Computed values

PdPt₅ (C2/m), at 7.5 GPa by DFT-r2SCAN → volume 14.8 Å³/atom
TaTe2 (R3m), at 6 GPa by DFT (LDA) → density of states within about 0.2 eV of the Fermi level 0.855 states/eV per atom, mean Fermi velocity 2.697 10⁵ m/s
Co6CuAg (Pmm2), at 5 GPa by CHGNet 0.3.0 (machine-learned potential) → volume 11.6 Å³/atom
CaCdOS (P6₃mc) by DFT (LDA) (remark: doubtful: it includes the strain energy of another functional's geometry) → formation energy -1.89 eV/atom
Cr₃Mo₃Si₂ (R3̄), at 2.5 GPa by BLYP → volume 13.6 Å³/atom
Li₃AuI₄ (Amm2) by DFT-PBEsol → formation energy -1.03 eV/atom
Ba₂Pt₃CuSn₄ (P4̄m2) by AM05 → density of states within about 0.2 eV of the Fermi level 0.504 states/eV per atom
HfV2SSe5 (P3m1) by r2SCAN+D3(BJ) → net magnetic moment 0.24 μB/atom
α-molybdenum trioxide (Pnma), +1.6% biaxial strain parallel to (100) by r2SCAN+rVV10 → lattice constant a 13.40 Å, lattice constant b 3.746 Å, lattice constant c 3.965 Å, density 4.805 g/cm³, mean distance to the nearest neighbour 1.764 Å, shortest distance from O to its first shell of neighbours 1.675 Å; vs experiment: MoO3 (Pnma): a = 13.855, b = 3.696, c = 3.963 Å (diffraction, on the paper's own axes); unstrained MoO3 (molybdite, orthorhombic, Pnma): density 4.692 g/cm³ (294 K)
FeIr₄ (C2/m), -1% biaxial strain parallel to (001) by DFT-PBEsol → volume 13.3 Å³/atom
Fe₄AlSi₃ (P4/mmm) by DFT-HSE06 → density of states within about 0.2 eV of the Fermi level 0.136 states/eV per atom
Al₅As₄P (I4̄) by DFT-r2SCAN (remark: doubtful) → mean electron effective mass 0.32 m_e